Simulation summary

| Compound | Symmetry | Case | experimental value | Theory | Remark | Result |
|---|---|---|---|---|---|---|
| SnO | - | sheet, -3% uniaxial strain along a shortest lattice vector | - | DFT (r2SCAN) | - | average nearest-neighbor distance 2.209 Å; geometric thickness (center to center of the outermost atoms) 2.352 Å; distance from oxygen to the closest atom in its first coordination shell 2.209 Å; longest O bond length in the first coordination shell 2.243 Å; in-plane lateral strain 2.960 % |
| ordered Ga<sub>0.5</sub>Al<sub>0.5</sub>P | #156 | - | - | DFT-PBE | - | ε<sub>s</sub> 11.6 |
| ordered Sc<sub>0.8</sub>In<sub>0.2</sub>N | #166 | [0001]–[1-100] shear strain: +3.38% | - | SevenNet-0 (machine-learned potential) | - | strain-induced change in total energy 3.510 meV atom⁻¹; τ<sub>shear</sub> 2.920 GPa |
| TiSi<sub>2</sub>O<sub>6</sub> | #21 | [001]–[100] shear strain: +1.5% | - | DFT (r2SCAN) | - | calculated band gap 4.56 eV |
| ZrSiC<sub>2</sub> | #156 | -1% biaxial strain parallel to (0001) | - | MACE-MPA-0 (machine-learned potential) | - | atomic volume 13.3 A^3/atom |
| ordered HfSe<sub>1.5</sub>S<sub>0.5</sub> | - | two-dimensional structure | - | DFT-PBEsol | - | CBM depth below vacuum 5.12 eV |
| MnPO<sub>4</sub> | #63 | (001) biaxial strain, ε<sub>∥</sub> = +2%, ε<sub>⊥</sub> = 0 | - | DFT-PBE | - | N(E) within ~0.4 eV of E<sub>F</sub> 0.133 states/eV per atom; spin polarization near the Fermi level 99.97 %; maximum local spin moment 3.687 Bohr magnetons; strain-induced change in total energy 6.420 meV atom⁻¹; mean in-plane stress (negative in compression) 4.942 GPa |
| ordered WS<sub>1.5</sub>Se<sub>0.5</sub> | - | two-dimensional structure, in-plane ε<sub>xx</sub> = ε<sub>yy</sub> = -1% | - | DFT-PBE | doubtful | valence band maximum below the vacuum level 5.71 eV |
| GeSi3O8 | Cmmm | +1.6% biaxial strain in the (001) plane | - | GW (G₀W₀@PBE) | - | calculated band gap 6.39 eV |
| Lu<sub>3</sub>InN<sub>4</sub> | #139 | - | - | DFT-PBEsol | - | orientationally averaged effective hole mass (harmonic average) 0.287 m_e |
| Bi2InSbS6 | - | sheet | - | r2SCAN+D3(BJ) | doubtful | CBM depth below vacuum 4.72 eV |
| Ag<sub>2</sub>I<sub>3</sub> | #167 | under 3 GPa pressure | - | GFN1-xTB (tight binding) | - | atomic volume 30.5 A^3/atom |
| Te | #221 | - | - | r2SCAN+D3(BJ) | - | N(E) within ~0.4 eV of E<sub>F</sub> 0.537 states/eV per atom; energy difference ΔE with respect to the P3121 phase 66.77 meV atom⁻¹ |
| Mg<sub>4</sub>AlSb | #166 | - | - | DFT-PBEsol | - | atomic volume 25.0 A^3/atom |
| LuAlGa<sub>2</sub>O<sub>6</sub> | #8 | - | - | MACE-MPA-0 (machine-learned potential) | doubtful | isotropic shear modulus μ (Hill approximation) 72.59 GPa; Hill-averaged Young's modulus 185.1 GPa; Hill-averaged Poisson ratio 0.275; longitudinal acoustic velocity (polycrystalline average) 6.147 km s⁻¹; v<sub>t</sub> (polycrystal) 3.425 km s⁻¹; Debye temperature derived from elastic moduli 499.6 K |
| ReTe<sub>2</sub> | #164 | - | - | SCAN | - | N(E) within ~0.2 eV of E<sub>F</sub> 0.558 states/eV per atom; mean carrier speed at the Fermi energy 4.458 10⁵ m/s; spin polarization near the Fermi level 29.45 %; maximum local spin moment 1.303 Bohr magnetons |
| Ag2Se | P212121 | -0.75% biaxial strain in the (001) plane | Ag2Se (P212121): a = 4.333, b = 7.062, c = 7.764 Å (diffraction, on the paper's own axes); unstrained Ag2Se (P212121): density 8 g/cm³ | DFT (r2SCAN) | - | unit-cell edge length a 4.416 Å; unit cell dimension b 7.015 Å; lattice parameter c 7.776 Å; ρ 8.127 g/cc; average nearest-neighbor distance 2.656 Å; distance from silver to the closest atom in its first coordination shell 2.646 Å |
| PtAgCu2 | P2/m | - | - | EAM (force field) | without LO-TO splitting | highest Γ-point phonon frequency 249 1/cm |
| MoCo3Ge4 | R3 | - | - | MACE-MPA-0 (machine-learned potential) | - | single-crystal elastic constant C44 79.30 GPa |
| LaLuAl<sub>2</sub>O<sub>6</sub> | #51 | 33% unlike-species pairs, Pmma ordering | - | PBE+D3(BJ) | doubtful: it includes the strain energy of another functional's geometry | energy relative to the Imm2 ordering 5.472 meV atom⁻¹ |
| WSeO<sub>6</sub> | #99 | - | - | SevenNet-l3i5 (machine-learned potential) | - | isotropic shear modulus μ (Hill approximation) 52.19 GPa; Hill-averaged Young's modulus 130.1 GPa; highest zone-center phonon frequency of the computed cell 962.2 1/cm; Hill-averaged Poisson ratio 0.246; longitudinal acoustic velocity (polycrystalline average) 5.314 km s⁻¹; v<sub>t</sub> (polycrystal) 3.084 km s⁻¹ |
| PtTe<sub>2</sub> | - | two-dimensional structure | - | hybrid DFT (HSE06) | - | CBM depth below vacuum 3.96 eV |
| RhCo | #166 | under 8 GPa pressure | - | DFT (r2SCAN) | - | net spin moment 1.36 μB per atom |
| ordered CdS<sub>0.25</sub>Se<sub>0.25</sub>Te<sub>0.5</sub> | #6 | - | - | DFT-PBEsol | - | atomic volume 30.1 A^3/atom |
| VTiC2 | P4/mmm | - | - | PET-MAD-S 1.6 (machine-learned potential) | - | isotropic shear modulus μ (Hill approximation) 168.3 GPa; Hill-averaged Young's modulus 403.3 GPa; single-crystal elastic constant C11 443.6 GPa; single-crystal elastic constant C12 150.0 GPa; single-crystal elastic constant C13 77.46 GPa; single-crystal elastic constant C33 505.0 GPa |
| GeSi<sub>2</sub>N<sub>4</sub> | #11 | - | - | GFN1-xTB (tight binding) | - | electron band mass 0.98 m_e |
| TaWMo<sub>2</sub>Se<sub>8</sub> | #187 | -0.5% biaxial strain parallel to (11-20) | - | DFT (LDA) | - | N(E) within ~0.4 eV of E<sub>F</sub> 0.202 states/eV per atom |
| Pb2SbCl | P4/mmm | - | - | DFT-PBE | - | unit-cell edge length a 4.559 Å; lattice parameter c 6.255 Å; ρ 7.300 g/cc; average nearest-neighbor distance 3.128 Å |
| ReNCl4 | I4 | - | - | DFT (r2SCAN) | - | calculated band gap 1.17 eV |
| NaLaTi<sub>2</sub>O<sub>6</sub> | #38 | [010]–[001] shear strain: +5.4% | - | DFT (r2SCAN) | doubtful | orientationally averaged effective hole mass (harmonic average) 1.284 m_e |
| ordered Hf<sub>0.75</sub>Ti<sub>0.25</sub>C | #65 | [010]–[100] shear strain: +1.5% | - | PET-MAD-S 1.6 (machine-learned potential) | - | strain-induced change in total energy 1.354 meV atom⁻¹; τ<sub>shear</sub> 2.449 GPa |
| NbWCr<sub>2</sub>N<sub>2</sub> | #99 | - | - | DFT-PBEsol | - | N(E) within ~0.2 eV of E<sub>F</sub> 0.404 states/eV per atom |